DFT results

HSE gives GaAl3N4 (space group Pm) a calculated direct band gap of 4.93 eV. Experiment gives Al0.75Ga0.25N (alloy, wurtzite, P63mc) a band gap of 5.25 eV (film, 300 K, deep-UV photoluminescence).
r²SCAN predicts that CrIrO4 (space group I41md) (remark: the magnetic order is undecided) has a site magnetic moment (max.) of 2.01 μ_B, a saturation magnetisation μ_0M_s of 0.21 T, an absolute value of the spin polarization at E<sub>F</sub> of 1 % and an energy of the lowest non-ferromagnetic order relative to the ferromagnetic state of 2 meV per magnetic atom.
HSE gives Sb<sub>2</sub>Se<sub>2</sub>S (space group R-3m, #166) a calculated direct band gap of 0.36 eV. When Sb2Se2S (alloy, Pnma) is measured, the band gap is 1.25 eV (nanostructure, optical absorption).
r²SCAN+U gives Mg<sub>4</sub>VO<sub>5</sub> (space group I4/m, #87) a r2SCAN+U BTE phonon MFP at 50% thermal conductivity accumulation at 300 K of 71.1 nm and a r2SCAN+U BTE 4ph share of heat-carrying phonon scattering at T = 300 K of 6.2 %.
r²SCAN predicts that ordered Ag<sub>2</sub>Te<sub>2.5</sub>S<sub>0.5</sub> (space group Pmmn, #59) has an enthalpy of formation of 0.0 eV atom⁻¹.
r²SCAN gives Mg<sub>2</sub>InAsN<sub>4</sub> (space group Pmn2<sub>1</sub>, #31) a r2SCAN phonon thermal conductivity in the a direction at 300 K from Boltzmann transport theory of 40.03 W/mK, a κ<sub>ph</sub>(300 K) parallel to b from the Peierls–Boltzmann equation at the r²SCAN level of 30.63 W/mK, a r2SCAN BTE lattice thermal conductivity along c at 300 K of 40.35 W/mK, a r2SCAN BTE mean free path Λ<sub>50</sub> at 50% thermal conductivity accumulation at 300 K of 432.1 nm, a mean κ<sub>lat</sub> at 300 K with no phonon–isotope scattering (r2SCAN phonon BTE) of 37.56 W/mK and a Γ<sub>4ph</sub>/Γ<sub>total</sub> of heat-carrying phonons at 300 K (r2SCAN, BTE) of 2.3 %.
r²SCAN predicts that Mg<sub>2</sub>GaPN<sub>4</sub> (space group Pmn2<sub>1</sub>, #31) has a max. principal κ<sub>L</sub> (300 K, BTE, r2SCAN) of 50.43 W/mK.
r²SCAN predicts that a (10-12)-oriented Gd<sub>3</sub>Ni<sub>7</sub>B<sub>2</sub> surface (space group P6<sub>3</sub>/mmc, #194) has a specific surface energy of 1.8 J m-2.
r²SCAN+U predicts that cryolite-type Na<sub>3</sub>CuF<sub>6</sub> (space group P2<sub>1</sub>/c, #14) has a volume per atom of 12 Å^3/atom.
r²SCAN predicts that V<sub>4</sub>AlSn (space group P3m1, #156) has a shear modulus of elasticity of 65 GPa and an elastic modulus of 165 GPa.
r²SCAN predicts that Ir<sub>2</sub>Si<sub>3</sub> (space group P6<sub>3</sub>/mmc, #194) has an rms group velocity of electrons at the Fermi energy of 8.25 10⁵ m/s, an a-axis plasma energy ħω_p of 6.48 eV, a b-axis plasma energy ħω_p of 6.48 eV and a Drude plasma frequency for E ∥ c of 4.34 eV.
r²SCAN gives a (30-1)-oriented chi-Fe<sub>5</sub>C<sub>2</sub> surface a work function of 4.3 eV.
Boltzmann equation in r²SCAN, with Hf's mass set to 47.9 gives HfTiInN (space group P-3m1, #164) (temperature: 300, mass of: Hf, mass: 47.9) (remark: without scattering by electrons; metallic, and in good metals electrons carry most of the heat; the lattice part leaves out scattering by electrons, so may be too high) an orientation-averaged phonon thermal conductivity at 300 K from the Boltzmann transport equation using r²SCAN and a modified mass for one element of 16.17 W/mK, a lattice thermal conductivity along the most conductive direction at 300 K (BTE, r2SCAN, atomic mass of one element changed) of 20.36 W/mK, a minimum over directions of the lattice thermal conductivity κ<sub>l</sub> at 300 K from r2SCAN Boltzmann transport with mass substitution on one element of 7.77 W/mK, a r2SCAN-BTE phonon thermal conductivity anisotropy factor (highest/lowest direction) at 300 K after changing the atomic mass of one element of 2.62, a κ<sub>lat</sub> (avg., isotopically pure, 300 K, r2SCAN-BTE, mass of one element modified) of 16.41 W/mK and a BTE-calculated LTC along the a axis at 300 K using r2SCAN with one element assigned a different mass of 20.36 W/mK.
Boltzmann equation in the hybrid HSE06, with Si's mass set to 73 gives K<sub>2</sub>HgSiTe<sub>4</sub> (space group I-42m, #121) (temperature: 300, mass of: Si, mass: 73.0) a wave-like tunneling fraction of κ<sub>L</sub> at 300 K from the HSE06 Boltzmann transport equation with one element's atomic mass altered of 18.04 %, a relative contribution of four-phonon processes to the scattering of heat-carrying modes at 300 K, from the HSE06 Boltzmann transport equation with the atomic mass of one element modified of 21.9 %, a κ<sub>L</sub>-weighted median phonon MFP at 300 K (HSE06 BTE, one element's atomic mass modified) of 8.4 nm, an a-axis lattice thermal conductivity at 300 K (BTE, HSE06, atomic mass of one element modified) of 0.34 W/mK, a κ<sub>L</sub> along b at 300 K (BTE, HSE06, one element's mass modified) of 0.34 W/mK and a lattice thermal conductivity along the c axis at 300 K (BTE, HSE06) with the atomic mass of one element altered of 0.96 W/mK.
r²SCAN predicts that BaY<sub>2</sub>Te<sub>4</sub> (space group Pnma, #62) has a r2SCAN electronic dielectric constant of 7.40.
r²SCAN gives AgAl<sub>5</sub>Se<sub>8</sub> (space group P-42m, #111) a magnetic moment of 0.0 μ_B/atom.